orthorhombic Rb7MnP4 in Pmn21, orthorhombic was studied in PBE, where its magnetic moment equals 0.17 μB per atom.
antiperovskite Ti3InN was studied in vdW-DF-cx, where its volume equals 14.5 Å³ per atom.
A sheet of CdCl2 was studied in PBE+SOC, where its theoretical smallest direct gap equals 4.083 eV.
Within PBEsol, ZrSi2C3 in P3m1 is found to have a volume of 12.2 Å³ per atom.
Within PBE, tetragonal Zr3GeO8 in I-42m, tetragonal (-1% uniaxial strain along [110]) is found to have an energy relative to the unstrained cell of 0.983 meV/atom and a uniaxial stress, positive in tension of -2.642 GPa.
Within PBE+D3(BJ), trigonal ordered Sn0.5Ge0.5S2 in P3m1, trigonal is found to have a volume of 20.9 Å³ per atom.
Within r²SCAN, TiPb2TaO6 in Fm-3m is found to have a theoretical band gap of 0.00 eV.
orthorhombic ZrGe2SiO8 in Cmm2, orthorhombic was studied in rigid-ion Morse (force field), where its volume equals 10.0 Å³ per atom.
rhombohedral GaAl6N7 in R3m, rhombohedral (+0.5% biaxial strain in the (0001) plane) was studied in PBEsol, where its lattice constant a equals 3.123 Å, its lattice constant c equals 53.18 Å, its density equals 3.655 g/cm³, its mean distance to the nearest neighbour equals 1.899 Å, its shortest distance from N to its first shell of neighbours equals 1.887 Å and its longest distance from N to its first shell of neighbours equals 1.955 Å.
Within rSCAN, orthorhombic GaTa in Cmmm, orthorhombic (-3% uniaxial strain along [010]) (remark: doubtful) is found to have an energy relative to the unstrained cell of 6.810 meV/atom.
Within LDA, tetragonal TaWO4 in I-4m2, tetragonal is found to have a density of states within about 0.2 eV of the Fermi level of 0.229 states/eV per atom.
Within PBE, orthorhombic BiIn3PAs3 in Amm2, orthorhombic is found to have a volume of 31.0 Å³ per atom.
Within r²SCAN, Ru2FeSn in Fm-3m is found to have a volume of 14.8 Å³ per atom. When it is measured, the volume is 14.91 Å³/atom (diffraction).
InGaAl2O6 in R3 was studied in WC, where its electron effective mass equals 0.29 electron masses.
Within r²SCAN, ZrCo2 in Fd-3m is found to have a density of states within about 0.2 eV of the Fermi level of 1.210 states/eV per atom.
rhombohedral FePt in R-3m, rhombohedral was studied in PET-OMat-S (machine-learned potential), where its formation energy equals -0.13 eV per atom. When FePt (P4/mmm) is measured, the formation enthalpy is -46 kJ/mol, or -0.2384 eV/atom (high-temperature direct synthesis calorimetry).
Within HSE03, fluorite-type MgF2 is found to have a theoretical smallest direct gap of 8.992 eV. In the lab, MgF2 (P42/mnm) shows a band gap of 12.4 eV (reflectance).
monoclinic AlGa3Sb3As in Cm, monoclinic was studied in PBEsol, where its shear modulus (Hill average) equals 31.71 GPa, its Young's modulus (Hill average) equals 79.84 GPa, its Poisson's ratio (Hill average) equals 0.259, its Vickers hardness (empirical estimate) equals 4.789 GPa, its longitudinal speed of sound in a polycrystal equals 4.342 km/s and its transverse speed of sound in a polycrystal equals 2.477 km/s.
Within PBE, hexagonal BaTiS3 in P63/mmc, hexagonal (-0.5% uniaxial strain along [1-100]) is found to have an energy relative to the unstrained cell of 0.154 meV/atom and a uniaxial stress, positive in tension of -0.326 GPa.
2H-CuAlO2 was studied in GW (G0W0 from PBE), where its theoretical smallest direct gap equals 3.470 eV.
Within PBEsol, rhombohedral ordered Ge0.25Si0.75 in R3m, rhombohedral (at 1 GPa) is found to have a lattice constant a of 3.874 Å, a lattice constant c of 18.96 Å, a density of 3.171 g/cm³, a mean distance to the nearest neighbour of 2.358 Å, a shortest distance from Si to its first shell of neighbours of 2.343 Å and a longest distance from Si to its first shell of neighbours of 2.400 Å.
Within rigid-ion Morse (force field), trigonal GeTi3O8 in P312, trigonal (-1.5% uniaxial strain along [0001]) (remark: doubtful) is found to have a volume of 22.5 Å³ per atom.
Within SevenNet-l3i5 (machine-learned potential), Mg6SeSTe4 in P3 is found to have a formation energy of -1.01 eV per atom.
Within PET-OMat-S (machine-learned potential), orthorhombic In2AuSb3 in Imm2, orthorhombic is found to have a lowest optical phonon at the zone centre (negative if imaginary) of 30.49 cm⁻¹.
cubic Li3Cu in Pm-3m, cubic was studied in SevenNet-0 (machine-learned potential), where its lowest optical phonon at the zone centre (negative if imaginary) equals 189.0 cm⁻¹.
monoclinic Pt2Ru2GeSi3 in Pm, monoclinic (-1.5% biaxial strain in the (001) plane) was studied in r²SCAN, where its energy relative to the unstrained cell equals 7.035 meV/atom and its mean in-plane stress, positive in tension equals -5.237 GPa.
Within r²SCAN, hexagonal Sn2SbI in P-6m2, hexagonal (remark: doubtful: differences from other cells or methods may come from unequal k-meshes, smearings or other settings) is found to have a shear modulus (Hill average) of 15.40 GPa, a Young's modulus (Hill average) of 39.94 GPa, an elastic constant C11 of 46.20 GPa, an elastic constant C12 of 20.37 GPa, an elastic constant C13 of 25.51 GPa and an elastic constant C33 of 65.85 GPa.
trigonal Cd6SSe5 in P3m1, trigonal was studied in Stillinger-Weber (force field), where its volume equals 27.2 Å³ per atom.
Ta3TiC4 in Pmmm (+1.5% uniaxial strain along [010]) was studied in PW91 (remark: doubtful: the k-mesh, or the interpolation on it, may be too coarse), where its density of states within about 0.2 eV of the Fermi level equals 0.339 states/eV per atom.
monoclinic PtPd2NiSi4 in Pm, monoclinic (-2% biaxial strain in the (010) plane) was studied in SevenNet-0 (machine-learned potential), where its volume equals 14.5 Å³ per atom.
Within PBE0@PBE, monoclinic NaTlSb2S4 in C2/m, monoclinic is found to have a theoretical smallest direct gap of 1.677 eV.
Within GW (G0W0 from PBE), 3C-GeC is found to have a theoretical band gap of 2.32 eV.